First-principles data

θ-TaN [P-6m2, No. 187] | DFT-PBEsol | K<sub>0</sub> 365 GPa [measured: bulk modulus = 369 GPa (powder, synchrotron XRD in a diamond anvil cell to 41 GPa)]
tetragonal HfAg [P4/nmm, No. 129] | PET-OMAD-S (machine-learned potential) | K<sub>0</sub> 122 GPa
rhombohedral TaNbTi<sub>2</sub>C<sub>3</sub> [R3m, No. 160] | PET-MAD-S 1.6 (machine-learned potential) (remark: doubtful: the cell is unstable against strain in DFT) | K<sub>0</sub> 194 GPa
NbW2S4Te2 [Cm] | rVV10 | K<sub>0</sub> 49 GPa
orthorhombic MgGeZn<sub>2</sub>SO<sub>3</sub> [Pmm2, No. 25] | DFT-PBEsol | K<sub>0</sub> 62 GPa
Zn2Hg2STe3 [R3m] | Stillinger-Weber (force field) | K<sub>0</sub> 51 GPa
orthorhombic GaAlPBi [Pmm2, No. 25] | PET-MAD-S 1.6 (machine-learned potential) | K<sub>0</sub> 57 GPa
orthorhombic TiCuZnCd [Pmmm, No. 47] | DFT-PBEsol | K<sub>0</sub> 115 GPa
tetragonal LaTi<sub>2</sub>GaC [P4/mmm, No. 123] | PET-OMat-S (machine-learned potential) | K<sub>0</sub> 97 GPa
rhombohedral Mg<sub>2</sub>Zn<sub>3</sub>S<sub>4</sub>Te [R3m, No. 160] | PET-OMAD-S (machine-learned potential) | K<sub>0</sub> 59 GPa
cubic CdRh<sub>2</sub>Zn [Fm-3m, No. 225] | HISS | K<sub>0</sub> 171 GPa
hexagonal YRuZn [P-6m2, No. 187] | PET-OMAD-S (machine-learned potential) | K<sub>0</sub> 104 GPa
YZr2Rh3 [P4/mmm] | DFT-PBEsol | K<sub>0</sub> 143 GPa
triclinic AsSBr [P-1, No. 2] | PET-OMat-S+D3(BJ) (machine-learned potential) (remark: doubtful: the cell is unstable against strain in DFT) | K<sub>0</sub> 21 GPa
trigonal RbCdInI<sub>6</sub> [P312, No. 149] | SevenNet-l3i5 (machine-learned potential) | K<sub>0</sub> 8 GPa
hexagonal Ca<sub>3</sub>BAsO<sub>3</sub> [P6<sub>3</sub>/mmc, No. 194] | PET-OMAD-S+D3(BJ) (machine-learned potential) | K<sub>0</sub> 70 GPa
tetragonal W<sub>2</sub>GeP [P4mm, No. 99] | PET-OMAD-S (machine-learned potential) | K<sub>0</sub> 219 GPa
monoclinic SrCa<sub>2</sub>PbTe<sub>2</sub>Se<sub>2</sub> [P2/m, No. 10] | PET-MAD-S 1.6 (machine-learned potential) | K<sub>0</sub> 43 GPa
monoclinic Te<sub>4</sub>As<sub>3</sub>PSe<sub>2</sub> [Cm, No. 8] | PET-OMAD-S+D3(BJ) (machine-learned potential) | K<sub>0</sub> 55 GPa
orthorhombic SnSi<sub>4</sub>C<sub>5</sub> [Imm2, No. 44] | DFT-PBEsol | K<sub>0</sub> 201 GPa
rhombohedral TaW<sub>2</sub>N<sub>3</sub> [R32, No. 155] | PET-OMat-S (machine-learned potential) | K<sub>0</sub> 344 GPa
B4P2AsSb [P-4m2] | DFT-PBEsol | K<sub>0</sub> 143 GPa
Ba2SnPbO6 [R3] | MACE-MPA-0 (machine-learned potential) | K<sub>0</sub> 80 GPa
monoclinic Sn<sub>3</sub>GeSe<sub>8</sub> [P2/m, No. 10] | DFT (LDA) | K<sub>0</sub> 39 GPa